GGA-PBEsol gives LuBrI2 (space group No. 11) a Hill-averaged shear modulus G_H of 6.46 GPa, a polycrystalline Young's modulus (Hill) of 15.73 GPa, a Poisson's ratio (Hill) of 0.217, a polycrystalline longitudinal sound velocity of 1.765 km s⁻¹ and a polycrystalline transverse sound velocity of 1.061 km s⁻¹.
Experiment gives unstrained BP (adamantine, F-43m) a band gap of 2.0 eV (300 K). HISS predicts that wurtzite BP (space group P63mc) (-2.4% uniaxial strain along [0001]) has a calculated bandgap energy of 2.05 eV.
HSE06+D3(BJ) predicts that AlGa5N3P3 (space group Cm) has a V/N of 15.1 Å^3/atom.
r²SCAN predicts that MgLa2 (space group No. 63) ((001)-plane biaxial strain: -1%) has a lattice parameter a of 3.932 Å, a lattice parameter b of 17.74 Å, a c lattice constant of 5.760 Å, a density of 4.996 g/cm^3, a nearest-neighbor distance averaged over all atoms of 3.408 Å and a distance from lanthanum to the closest atom in its first coordination shell of 3.396 Å.
r2SCAN+SOC gives A15 V3Sn (space group No. 223) (+1% equibiaxial strain in (001), other strain components zero) a density of states within about 0.2 eV of the Fermi energy of 1.408 states/eV per atom, an E_strain of 3.610 meV/atom and an average in-plane normal stress (+ tensile, − compressive) of 3.755 GPa.
WC gives PdSnSb (space group No. 216) a calculated bandgap energy of 0.00 eV.
Measurements on LaCo2P2 (I4/mmm) at ambient pressure find a = 3.815, c = 11.04 Å. r²SCAN predicts that ThCr2Si2-type LaCo2P2 (pressurized to 6 GPa) has a lattice parameter a of 3.777 Å, a c lattice constant of 10.66 Å, a density of 6.958 g/cm^3, a nearest-neighbor distance averaged over all atoms of 2.368 Å, a distance from phosphorus to the closest atom in its first coordination shell of 2.185 Å and a maximum first-shell bond length around phosphorus of 2.185 Å.
LAK gives LiTaSe3 (space group No. 161) (remark: doubtful: it includes the strain energy of another functional's geometry) a heat of formation of -0.86 eV per atom.
HSE predicts that PbCdSn2Se4 (space group No. 10) (+0.75% uniaxial strain parallel to [100]) has a V/N of 26.8 Å^3/atom.
RPA@r2SCAN gives AlBiO4 (space group No. 65) a heat of formation of -1.86 eV per atom.
GGA-PBEsol gives HfMoC (space group P31m) (remark: without LO-TO splitting) an ω_max(Γ) of 657 cm^-1.
As measured, unstrained Bi2Se3 (rhombohedral tetradymite, R-3m) has a highest zone-centre phonon of 178.2 cm⁻¹ (single crystal, 10 K, Raman scattering). PET-OMAD-S+D3(BJ) (machine-learned potential) predicts that rhombohedral Bi2Se3 (space group R-3m) (+2.4% uniaxial strain along [11-20]) (remark: without LO-TO splitting) has an ω_max(Γ) of 180 cm^-1.
PBEsol+U+SOC gives Cd2MnS3 (space group No. 186) (remark: not the ground state) a calculated bandgap energy of 1.00 eV.
r²SCAN predicts that LiIn2AsS2 (space group No. 119) has a hole conductivity effective mass (directional harmonic mean) of 0.341 m₀.
GGA-PBEsol gives Rb2AgNbO4 (space group No. 121) (same cell size and shape as Rb2KNbO4) (remark: without LO-TO splitting) an ω_max(Γ) of 768 cm^-1.
GGA-PBEsol predicts that Co5Al4Ge (space group No. 123) (-0.5% uniaxial strain parallel to [001]) (remark: without LO-TO splitting) has an ω_max(Γ) of 405 cm^-1.
GGA-PBEsol predicts that MgZn5S6 (space group No. 156) has a min. optical phonon freq. at Γ (imag. as negative) of 37.07 cm^-1, an isotropic average of the lattice thermal conductivity tensor at room temperature of 21.16 W/(m·K), a 300 K lattice thermal conductivity (LTC) transverse to the c axis of 24.29 W/(m·K) and an orientation-averaged phonon thermal conductivity at room temperature for isotopically pure material of 22.49 W/(m·K).
r²SCAN gives CaTiN2 (space group No. 59) a min. optical phonon freq. at Γ (imag. as negative) of 122.4 cm^-1, an isotropic average of the lattice thermal conductivity tensor at room temperature of 8.370 W/(m·K) and an orientation-averaged phonon thermal conductivity at room temperature for isotopically pure material of 8.451 W/(m·K).
rVV10 gives PbBr3 (space group C2/m) (+3.38% shear strain between [100] and [010]) a min. optical phonon freq. at Γ (imag. as negative) of 25.77 cm^-1.
As measured, AlP (F-43m) has a band gap of 2.45 eV (300 K, indirect absorption edge). mBJ gives zinc-blende AlP (space group F-43m) a calculated bandgap energy of 2.42 eV.
GGA-PBEsol gives YInSe2 (space group R-3m) (on the lattice of ScInSe2) a nearest-neighbor distance averaged over all atoms of 2.855 Å and an average distance from the Y site to its 6 nearest neighbors of 2.789 Å.
DFT-LDA predicts that TiSnS3Se (space group No. 6) (pressurized to 4 GPa) has a calculated bandgap energy of 0.00 eV.
GGA-PBEsol gives YScIn2N4 (space group No. 99) (-2% uniaxial strain parallel to [001]) a calculated bandgap energy of 0.42 eV.
HSE predicts that In4NPAs2 (space group No. 82) has a heat of formation of -0.18 eV per atom.